First-principles data

GGA-PBEsol gives ordered MnP₀.₅As₀.₅ in Pmn2₁ a spin polarization near E_F of -49.21 % and a maximum site-projected spin moment of 1.526 μB. GGA-PBE predicts that CuCrAsI in R3m has a D(E) averaged from about 0.2 eV below to about 0.2 eV above E_F of 0.193 states/eV per atom, an average electron speed at the Fermi level of 2.060 10⁵ m/s, a spin polarization near E_F of 99.84 % and a maximum site-projected spin moment of 3.120 μB. GGA-PBE gives Hf₄PdGe₈ in Pmm2 (at 5 GPa) a D(E) averaged from about 0.4 eV below to about 0.4 eV above E_F of 0.296 states/eV per atom. GGA-PBE gives HfGe3O8 in P2/m (on the lattice of HfTi3O8) an effective mass of electrons of 0.20 m₀. In the lab, unstrained SnS2 (P-3m1) shows an electronic permittivity of 7.6 (in the basal plane). PBE+D3(BJ) predicts that 1T-SnS₂ (-3.6% uniaxial deformation along [1-100]) has a wavenumber of the lowest-lying optical phonon at the Brillouin zone centre (negative if imaginary) of 195.7 1/cm and a mean electronic dielectric constant ε_∞ of 7.997. MACE-MPA-0 (machine-learned potential) gives ZrNb₅CN₅ in P4mm (-0.8% uniaxial deformation along [001]) an energy difference ΔE with respect to the unstrained lattice of 0.772 meV per atom and a uniaxial stress (tension positive) of -2.815 GPa. GGA-PBE predicts that Sr₂PdO₃ in Immm (+3.6% equibiaxial strain in (001)) (remark: doubtful: the gap is so narrow that the bands may be crossed or inverted) has a calculated band gap E_g of 0.07 eV. GGA-PBEsol predicts that InBSb₂ in P3m1 (-0.8% equibiaxial strain in (11-20)) has a volume per atom of 25.2 Å³ per atom. GGA-PBEsol predicts that AlYO₃ in P3m1 has an orientationally averaged effective hole mass (harmonic average) of 1.284 m₀, a shear modulus (VRH average) of 34.16 GPa, an isotropic Young's modulus in the Voigt–Reuss–Hill (VRH) scheme of 92.15 GPa, a C11 of 267.2 GPa and a C12 of 134.1 GPa. GGA-PBEsol gives Cr₃Ge in Pm-3n a heat of formation of -0.17 eV per atom. Measurements on unstrained Ta2C (P-3m1) find a volume of 13.77 Å³/atom (293 K, diffraction). GGA-PBEsol gives anti-CdI2-type Ta₂C (+1% equibiaxial strain in (0001)) a volume per atom of 13.8 Å³ per atom. r²SCAN predicts that Pb₇C in Amm2 has a volume per atom of 33.0 Å³ per atom. HSE predicts that a free-standing 2D crystal of ScSbSeTe₂ has a calculated band gap E_g of 1.29 eV. Experiment gives AlN (cph, P63mc) at ambient pressure a = 3.11, c = 4.965 Å. Experiment gives AlN (hexagonal, P63mc) at ambient pressure a density of 3.25 g/cm³ (293 K). GGA-PBE gives w-AlN (at 6 GPa) a lattice parameter along the a axis of 3.103 Å, a lattice parameter c of 4.969 Å, a density of 3.284 g/cc, an average nearest-neighbor distance ⟨d_NN⟩ of 1.886 Å, a shortest Al–neighbor distance in the first coordination shell of 1.886 Å and a longest Al bond length in the first coordination shell of 1.898 Å. PBEsol+D3(BJ) gives Li2AgAl in F-43m a D(E) averaged from about 0.2 eV below to about 0.2 eV above E_F of 0.306 states/eV per atom and an average electron speed at the Fermi level of 10.21 10⁵ m/s. Experimentally, GeO2 (P3121) has a bulk modulus of 30.5 GPa (quartz). rigid-ion Morse (force field) predicts that alpha-quartz GeO2 in P3121 has a bulk modulus of 9 GPa. HSE03 predicts that HfZrTi₂S₈ in Amm2 has a calculated band gap E_g of 0.79 eV. When Co (P63/mmc) is measured, the bulk modulus is 191.4 GPa (isothermal). r²SCAN gives Co in Im-3m (remark: doubtful: the cell is unstable against strain in DFT) a bulk modulus of 212 GPa. PET-MAD-S 1.6+D3(BJ) (machine-learned potential) predicts that HfSnS2Se2 in P3m1 (-1.5% biaxial strain in the (0001) plane) has an energy difference ΔE with respect to the unstrained lattice of 5.523 meV per atom and an average in-plane stress (tensile positive) of -2.416 GPa. PW91 predicts that LaBi₂ in Cmce (same cell size and shape as YBi₂) has a D(E) averaged from about 0.4 eV below to about 0.4 eV above E_F of 0.439 states/eV per atom. MACE-MPA-0 (machine-learned potential) predicts that Mn₄HgO₈ in C2/m (remark: doubtful) has a wavenumber of the lowest-lying optical phonon at the Brillouin zone centre (negative if imaginary) of 25.70 1/cm. GGA-PBEsol gives ScZnInO₄ in R3m (-0.8% uniaxial deformation along [11-20]) a lattice parameter c of 26.42 Å, a density of 5.483 g/cc, an average nearest-neighbor distance ⟨d_NN⟩ of 2.023 Å, a shortest In–neighbor distance in the first coordination shell of 2.199 Å, a longest In bond length in the first coordination shell of 2.240 Å and a ⟨ε_⊥⟩ of 0.298 %. r²SCAN gives CaSrHf₂O₆ in P4/mmm a density of 7.062 g/cc. B3LYP gives Si₂GeO₆ in C2 a calculated band gap E_g of 7.06 eV.